Simulation summary

Crystal & Symmetry & Case & Method & Remark & Result & expt. \\
\hline
Ta₄RuS₈ & P3̄m1 & +3% biaxial strain parallel to (0001) & revPBE & - & calculated electronic band gap 0.00 eV & - \\
ReSSe & P63mc & - & PBE & - & density of electronic states g(E) within roughly 0.2 eV on either side of the Fermi level 0.719 states/eV per atom & - \\
Na₃Fe₃NiO₈ & R3̄m & - & PBE & doubtful & density of electronic states g(E) within roughly 0.4 eV on either side of the Fermi level 0.526 states/eV per atom; electron spin polarization in an energy window around E_F -97.59 %; largest local magnetic moment (spin contribution) 1.178 μ_B & - \\
monoclinic RbTaO3 & C2/m & +1.2% uniaxial strain along [010] & PBEsol & - & average volume per atom 16.6 Å3/atom & unstrained RbTaO3 (C2/m): volume = 16.53 Å³/atom (diffraction) \\
TaNbCo₆ & P4/mmm & - & MACE-MPA-0 (machine-learned potential) & - & average volume per atom 12.2 Å3/atom & - \\
Ru₂CoNi & R3̄m & - & PBEsol & - & net spin moment 0.23 μB per atom & - \\
ScNaInHg & P4/nmm & - & PET-OMat-S (machine-learned potential) & - & frequency of the lowest Γ-point optical mode (negative values denote imaginary frequencies) 38.46 cm^-1 & - \\
W₂S₃Se & - & 2D slab & PBEsol & - & unit cell dimension a 3.177 Å; unit-cell edge length b 5.497 Å; avg. NN distance r_NN 2.418 Å; distance between the outermost atomic planes 3.291 Å; distance from tungsten to the closest atom in its first coordination shell 2.392 Å; first-shell W bond distance (max.) 2.525 Å & - \\
ZrSe2 & P-3m1 & +1% uniaxial strain along [1-100] & MACE-MPA-0+D3(BJ) (machine-learned potential) & - & average volume per atom 24.8 Å3/atom & - \\
Ta₄Co₇Cu & C2/m & +0.5% biaxial strain parallel to (100) & PBEsol & - & first-shell Cu bond distance (max.) 2.363 Å; strain component in the direction normal to (100) -0.350 % & - \\
titanium(IV) oxide & - & 2D slab & HSE06 & - & calculated min. direct gap 4.461 eV & - \\
KSrHfBiO₆ & F4̄3m & +2.25% biaxial strain parallel to (001) & LDA & doubtful & conduction-band effective mass 0.35 mₑ & - \\
La₂Co₃ & Cmce & - & PBEsol & - & unit cell dimension a 4.692 Å; unit-cell edge length b 10.13 Å; length of lattice vector c 7.655 Å; D_calc 8.298 g/cm3; avg. NN distance r_NN 2.576 Å; distance from lanthanum to the closest atom in its first coordination shell 2.885 Å & a = 4.853, b = 10.35, c = 7.801 Å (diffraction, on the paper's own axes) \\
In₂PSb & P3m1 & +0.5% biaxial strain parallel to (0001) & LDA & - & calculated electronic band gap 0.00 eV & - \\
GaAl₂N₃ & P3m1 & - & HSE06@PBE & - & calculated electronic band gap 4.34 eV & GaAl2N3 (alloy, P63mc): band gap = 4.87 eV (film, optical transmittance and reflectance) \\
Na₃NbO₈ & I4̄2m & - & WC & doubtful & orientationally averaged effective hole mass (harmonic average) 5.636 mₑ & - \\
GaAl₂BN₄ & Pmm2 & - & PBEsol & - & conduction-band effective mass 0.40 mₑ & - \\
Hf₃Ti₂N₅ & C2/m & -1.5% biaxial strain parallel to (100) & PBE & - & unit cell dimension a 10.50 Å; unit-cell edge length b 3.102 Å; length of lattice vector c 7.581 Å; D_calc 10.78 g/cm3; avg. NN distance r_NN 2.171 Å; distance from hafnium to the closest atom in its first coordination shell 2.186 Å & - \\
Ge5Si11 & Pm & +1% biaxial strain in the (010) plane & r²SCAN0 & - & calculated electronic band gap 1.53 eV & - \\
VW3CN3 & Cm & on the lattice of TaW3CN3 & PBE & - & density of electronic states g(E) within roughly 0.2 eV on either side of the Fermi level 0.718 states/eV per atom & - \\
paraelectric lithium metatantalate & - & +1.5% biaxial strain parallel to (0001) & HSE06@PBE & - & calculated min. direct gap 5.139 eV & unstrained LiTaO3 (R3c): smallest direct gap = 4.9 eV (298 K) \\
Pd₅AlI₂ & - & 2D slab, uniaxial ΔL/L_0 = -1.5% along the in-plane direction orthogonal to a shortest lattice vector & MACE-MPA-0 (machine-learned potential) & - & frequency of the lowest Γ-point optical mode (negative values denote imaginary frequencies) 53.72 cm^-1 & - \\
Mg3Zn5O8 & Pm & - & PBE & - & unit cell dimension a 5.582 Å; unit-cell edge length b 6.580 Å; length of lattice vector c 5.605 Å; D_calc 4.258 g/cm3; avg. NN distance r_NN 1.969 Å; conventional unit cell angle β 90.09 deg & - \\
aluminum(III) oxide & R3m & - & GW (G0W0@PBEsol) & - & calculated min. direct gap 6.378 eV & Al2O3 (R-3c): band gap = 8.8 eV \\